crystal; symmetry; system; theory; remark; result; experiment
ordered Si0.75Ge0.25O2; C2; -; PBEsol; -; cell volume per atom 15 A^3/atom; -
In3Se2S; Cm; -; PBE+D3(BJ); -; average interlayer spacing 8.241 Å; -
WNbGeSi3; Pm; Va_W× defect (next to 4 Ge and 6 Si), 24-atom cell, from the pure elements; PBEsol; -; E_f 3.7 eV; -
Si2N2O; Cmc21; Va_Si× defect, 30-atom cell, from the pure elements; PBEsol; -; E_f 13.3 eV; -
ThNi2P2; P4/nmm; (100) surface, 8.1 Å film; MACE-MPA-0 (machine-learned potential); -; surface energy γ 1.2 J/m^2; -
SnGeSi2O8; Cmm2; -; PBE; -; "length of lattice vector a 6.205 Å; b lattice parameter 6.349 Å; c 5.807 Å"; -
CdHgZn2S4; P3m1; -; HSE06@PBE; -; calculated VBM–CBM gap 1.6 eV; -
TaNSe; P21/c; (001) surface, 8.4 Å film; r2SCAN+rVV10; -; electron affinity (EA) 5.8 eV; -
bcc Fe(1 1 0); Im-3m; 17.7 Å film; LDA; -; magnetic moment per atom 2.2 Bohr magnetons per atom; -
Sn; Cmce; Pb_Sn defect (11-fold site), 12.5% Pb; PBE; -; density of states N(E) averaged over approximately E_F ± 0.4 eV 0.571 states/eV per atom; -
TeSe; C2; -; PET-OMAD-S+D3(BJ) (machine-learned potential); doubtful; mixing enthalpy (reference states: Te and Se, both in space group P3121) -18.34 meV per atom; -
GaSrSiH; P3m1; -; rSCAN; -; calculated minimum direct energy gap 1.473 eV; -
O3-type NaCrS2; R-3m; (11-20) surface, 5.3 Å film; PBE; doubtful: it includes the strain energy of another functional's geometry; surface energy γ 0.9 J/m^2; -
ordered Si0.75Ge0.25; P-4m2; -; PBEsol; -; "arithmetic mean of the Voigt and Reuss shear moduli 58.58 GPa; Hill Young's modulus E_H 143.7 GPa; VRH Poisson's ratio 0.227; longitudinal acoustic velocity (polycrystalline average) 7.271 km s⁻¹; polycrystalline transverse sound velocity 4.322 km s⁻¹; Θ_D (elastic) 518.3 K"; -
Li2SiO3; Cmc21; -; PW91; -; formation energy -2.5 eV/atom; formation enthalpy = -1648.1 kJ/mol (298 K)
rock-salt VC; Fm-3m; (001) surface, 10.4 Å film; PBE; -; calculated VBM–CBM gap 0.0 eV; bulk VC (NaCl type, Fm-3m): band gap = 0 eV (a metal, no gap)
MoSSe; P-6m2; neutral S vacancy, 24-atom cell; HSEsol; -; "calculated maximum bandgap in the neighbourhood of the Fermi energy 0.442 eV; calculated energy gap between occupied and unoccupied states 0.442 eV"; MoSSe (P3m1): optical gap = 1.68 eV (film, 1 layer, photoluminescence)
ordered Si1.5Ge0.5C; I-4m2; -; SevenNet-l3i5 (machine-learned potential); doubtful: it relaxed to a cell whose proportions differ from the given one's by over 8%; cell volume per atom 14 A^3/atom; -
Ag2SrAs2(1 0 0); P4/nmm; 11.0 Å film; PBEsol; -; density of states N(E) averaged over approximately E_F ± 0.2 eV 0.255 states/eV per atom; -
SrAgNiAs2; I-4m2; under +2% of biaxial strain in the (001) plane; r2SCAN+rVV10; -; density of states N(E) averaged over approximately E_F ± 0.4 eV 0.369 states/eV per atom; -
AlGa2N3(0 1 0); Immm; 6.2 Å film; PET-OMat-S (machine-learned potential); -; surface energy γ 0.9 J/m^2; -
MnSe; R-3m; Va_Mn× defect, 28-atom cell, Mn-rich; revPBE; doubtful: it includes the strain energy of another functional's geometry; E_f 0.7 eV; -
ZnGeBr6; R3; free-standing 2D crystal, 2 layers; PBE+D3(BJ); doubtful: the reference from which the result counts may be unsound; electron affinity (EA) 5.5 eV; -
NbSeTe; P63mc; -; rev-vdW-DF2; -; density of states N(E) averaged over approximately E_F ± 0.2 eV 1.022 states/eV per atom; -